| Formula | Symmetry | Case | Theory | Remark | Result | experiment |
|---|---|---|---|---|---|---|
| manganese(II) tungstate (MnWO4) | P-1, no. 2 | - | DFT (r2SCAN) | not the ground state | density 7.327 g cm⁻³; ⟨d_NN⟩ 1.884 Å; unit-cell parameter b 4.983 Å; unit cell dimension c 5.754 Å; avg. NN distance at the Mn site (4 neighbors) 2.108 Å | MnWO4 (monoclinic, P2/c): density = 7.2 g/cm³ (298 K) |
| Sc3PdGa5 | P-62m | - | DFT (PBEsol) | - | incompressibility 107 GPa | - |
| gamma-TiCu | P4/nmm | +2.4% biaxial strain in the (100) plane, other dimensions held | EAM (force field) | - | lowest zone-center optical phonon frequency (negative if imaginary) 152.4 cm-1 | - |
| SrAuSb | P-6m2 | -0.8% uniaxial strain along [11-20] | hybrid DFT (HSE06) | - | calculated bandgap energy 0.00 eV | - |
| Sr4Sb2O | I4mm, no. 107 | - | hybrid DFT (HSE06) | doubtful: it includes the strain energy of another functional's geometry | formation energy per atom -1.70 eV/atom | - |
| RbLiZnSe2 | I-4m2 | - | DFT (PBEsol) | - | formation energy per atom -1.07 eV/atom | - |
| NbPt | Amm2 | -0.5% uniaxial strain along [001] | DFT (PBEsol) | - | lowest zone-center optical phonon frequency (negative if imaginary) 81.48 cm-1 | - |
| Zr3NbSi4 | Pm, no. 6 | - | DFT (PBEsol) | - | elastic Debye temperature θ_D 534.6 K | - |
| zinc metagermanate (ZnGeO3) | R32, no. 155 | - | DFT (r2SCAN) | doubtful | lattice thermal conductivity κ_L along c at 300 K 9.689 W/m·K | - |
| Ga2AlBAs4 | I-42m, no. 121 | - | r2SCAN+SOC | - | calculated minimum vertical band gap 1.278 eV | - |
| B2 NiMn | Pm-3m | +4.5% uniaxial strain along [001], other dimensions held | LAK | - | calculated bandgap energy 0.00 eV | unstrained NiMn (L1_0, P4/mmm): band gap = 0 eV (a metal, no gap) |
| AlBAs2 | P-4m2, no. 115 | - | DFT (PBEsol) | doubtful: two programs disagree under PBEsol | lattice thermal conductivity κ_L along c at 300 K 23.07 W/m·K | - |
| HfPtNiCu | Pmmm, no. 47 | - | mBEEF | - | density of states N(E) averaged over approximately E_F ± 0.2 eV 0.682 states/eV per atom; average Fermi velocity 3.280 10⁵ m/s | - |
| strontium zirconium oxide (SrZrO3) | P63/mmc, no. 194 | - | DFT (PBEsol) | - | formation energy per atom -3.26 eV/atom | SrZrO3 (Pnma): formation enthalpy = -1767.3 kJ/mol (298 K) |
| VNb2TaC4 | Pmm2, no. 25 | - | DFT (r2SCAN) | - | average volume per atom 10.7 A^3/atom | - |
| Cs2SeI4 | I4/mmm, no. 139 | (001) in-plane biaxial strain of -1.2% | WC | - | calculated bandgap energy 1.46 eV | - |
| RuNi2Cu | P-6m2, no. 187 | - | DFT (PBEsol) | - | formation energy per atom 0.10 eV/atom | - |
| nickel(II) orthosilicate spinel | - | (110)-plane biaxial strain: +1.6%, cell clamped out of plane | SevenNet-0 (machine-learned potential) | - | elastic strain energy 6.144 meV atom⁻¹; average of the two in-plane principal stresses (tension taken as positive) 6.229 GPa | - |
| NaCeS2 | R-3m | - | SCAN0 | - | net magnetic moment μ 0.25 μB/atom | - |
| Cs2AuI | Cmcm | - | DFT (PBEsol) | - | average volume per atom 46.8 A^3/atom | - |
| h-boron nitride | P63/mmc, no. 194 | under uniaxial strain of +1.5% in the [1-100] direction, other dimensions fixed | GFN1-xTB (tight binding) | without LO-TO splitting | maximum zone-center phonon frequency (no LO-TO splitting) 1220 cm-1 | unstrained BN (hexagonal, AA' stacking, P63/mmc): highest zone-centre phonon = 1366 cm⁻¹ (Raman spectroscopy) |
| SrMo2Si2C | P4/mmm | - | DFT (PBEsol) | - | incompressibility 155 GPa | - |
| lead diselenide (PbSe2) | I4/mcm, no. 140 | - | DFT (PBEsol) | without LO-TO splitting | maximum zone-center phonon frequency (no LO-TO splitting) 259 cm-1 | - |
| ordered MgSe0.5Te0.5 | P4/mmm, no. 123 | - | DFT (r2SCAN) | - | average volume per atom 23.5 A^3/atom | - |